Computed values

- InPd2Li in Fm-3m: OFR2 volume 15 Å³/atom
- Mo2TaTi in F-43m: PBEsol volume 16 Å³/atom
- Sn3STe2 in Cm: r2SCAN+rVV10 volume 30 Å³/atom
- TlK2PO4 in Imm2: MACE-MPA-0 (machine-learned potential) volume 18 Å³/atom
- CuLuSe2 in R-3m: optPBE-vdW volume 28 Å³/atom
- Fe2BaC2 in I4/mmm, (001) biaxial strain, ε = -3%: SOGGA volume 13 Å³/atom
- MgCa2NP in P4/mmm: vdW-DF volume 20 Å³/atom
- AlPt2 in Fm-3m: LDA volume 16 Å³/atom
- LaGeS in P4/nmm: rMS-RPBEl volume 24 Å³/atom
- AlZnCuPd in P4mm: PET-OMat-S (machine-learned potential) volume 14 Å³/atom
- BaZrO3 in I4/mcm: r2SCAN-L volume 15 Å³/atom; vs expt.: BaZrO3 (Pm-3m): volume 14.73 Å³/atom (diffraction)
- γ-MoC in P-6m2: AM05 volume 10 Å³/atom
- V4CoAg in P4/mmm: SevenNet-l3i5 (machine-learned potential) volume 14 Å³/atom
- AlBN2 in Pmn21: PBEsol volume 8 Å³/atom
- ZnCuScMg in F-43m: rev-vdW-DF2 volume 17 Å³/atom
- Li2BaTiO4 in I-42m, +0.75% uniaxial strain along [001]: r2SCAN volume 13 Å³/atom
- ZnTiSc2N in P4/mmm: TM volume 16 Å³/atom
- BaS3 in P-421m, +1% biaxial strain in the (001) plane: vdW-DF-C09 volume 24 Å³/atom; vs expt.: unstrained BaS3 (P21212): volume 24.16 Å³/atom (diffraction)
- ordered CoNiAs0.25P0.75 in I4mm, at 10 gigapascals: PBEsol volume 11 Å³/atom
- MoNiAu2 in P4mm: r2SCAN volume 15 Å³/atom
- TiTaSi2 in Pmn21: PBEsol volume 15 Å³/atom
- GaIn2TeSe2 in P3m1, uniaxial [11-20] strain of +0.8%: r2SCAN+D3(BJ) volume 30 Å³/atom
- cinnabar (HgS) in P3221, +0.75% uniaxial strain along [0001]: PET-OMAD-S+D3(BJ) (machine-learned potential) volume 22 Å³/atom; vs expt.: unstrained HgS (P3221): volume 23.55 Å³/atom (diffraction)
- CuIrBa2 in R3m, at 2 gigapascals: r2SCAN+D3(BJ) volume 32 Å³/atom
- chalcopyrite ZnGeSb2 in I-42d: r2SCAN volume 28 Å³/atom
- ordered CdS0.2Se0.4Te0.4 in R3m: r2SCAN volume 24 Å³/atom
- KFr2H3 in I4/mmm: LDA+SOC volume 27 Å³/atom
- δ-SnAu, uniaxial [1-100] strain of +1%: PBEsol volume 23 Å³/atom; vs expt.: unstrained SnAu (P63/mmc): volume 22.35 Å³/atom (diffraction)
- ordered Ga0.4Al0.6P0.6Sb0.4 in R3m: r2SCAN volume 24 Å³/atom
- double perovskite InNaRb2F6: PET-OMAD-S (machine-learned potential) volume 16 Å³/atom
- Y3Si2 in R-3m: rVV10 volume 28 Å³/atom
- TiAgCu4 in F-43m: EAM (force field) volume 14 Å³/atom